compound  symmetry  method  cell volume per atom [Å3/atom]  experiment
Sr3Ag4Si4  Immm  DFT-r2SCAN  22.8  -
SrNiRuSi₂  No. 119  DFT-r2SCAN  17.5  -
GdSeAt  Pmmn  r²SCAN+rVV10  37.6  -
CaAu₈Zn₄  No. 139  DFT-r2SCAN  17.4  -
CdZn2PBr3  Pm  r²SCAN+rVV10  27.0  -
Sc₃FeGa₃Sn₂  No. 189  DFT-r2SCAN  19.2  -
SrBeAsF  No. 129  DFT-r2SCAN  17.3  -
La₃ZnSi₂  No. 62  DFT-r2SCAN  26.6  -
NbNi₄Pt  No. 216  DFT-r2SCAN  12.2  -
Na₃CeMn₂Se₆  No. 12  DFT-r2SCAN  23.4  -
Nb3Rh2Pt3  Pmmm  DFT-r2SCAN  15.6  -
ZrTi₂Ni₃PdAs₄  No. 6  DFT-r2SCAN  15.7  -
LiTl₂YbCl₆  No. 14  r²SCAN+rVV10  25.6  -
Cu₃TiSe₄  No. 215  DFT-r2SCAN  22.3  -
alpha-tetragonal boron  -  DFT-r2SCAN  7.7  volume 7.68 Å³/atom (diffraction)
Sr₂RhSi  No. 38  DFT-r2SCAN  27.9  -
YIrZn₂  No. 62  DFT-r2SCAN  18.3  -
Y₆Zn₅In  No. 71  DFT-r2SCAN  23.4  -
RbNa₂Ag₃Sb₂  No. 166  r²SCAN+rVV10  27.2  -
ReH6Cl12  P-1  r²SCAN+rVV10  20.8  -
GaPoCl  Pnnm  r²SCAN+rVV10  29.8  -
MgAu₆  No. 123  DFT-r2SCAN  18.8  -
MgAl₂(PO₄)₃  No. 9  DFT-r2SCAN  21.0  -
Ba₂Au₃InSb₄  No. 115  r²SCAN+rVV10  27.6  -